Calculated properties

KTlZn2F6 (Fm-3m)
functional: r²SCAN
remark: doubtful
directional harmonic mean hole mass ⟨1/m$_{h}$*⟩⁻¹: 1.457 m0

Cl4 Ga3 O4 Tl1 (Fmm2)
functional: r²SCAN+D3(BJ)
formation energy per atom: -1.51 eV per atom

Mo3 Se6 Ta1 Te2 (P2/m)
functional: rev-vdW-DF2
mean atomic volume: 22.7 Å³ per atom

Cu1 P2 Y1 (I-4m2)
functional: r²SCAN+rVV10
formation energy per atom: -0.95 eV per atom

Fe1 Pd5 (P-62m)
functional: EAM (force field)
mean atomic volume: 14.3 Å³ per atom

LuNbO4 (Cmcm)
functional: r²SCAN
remark: doubtful
directional harmonic mean hole mass ⟨1/m$_{h}$*⟩⁻¹: 2.150 m0

4H-Ag (P6$_{3}$/mmc), uniaxial ε_[11-20] = +2.4%, ε$_{⊥}$ = 0
functional: MACE-MPA-0 (machine-learned potential)
strain energy E$_{s}$: 3.431 meV per atom
uniaxial normal stress (compression negative): 2.395 GPa

In (R-3m)
functional: GGA-PBEsol
mean atomic volume: 25.6 Å³ per atom
measured: In (I4/mmm): volume = 26.02 Å³/atom (diffraction)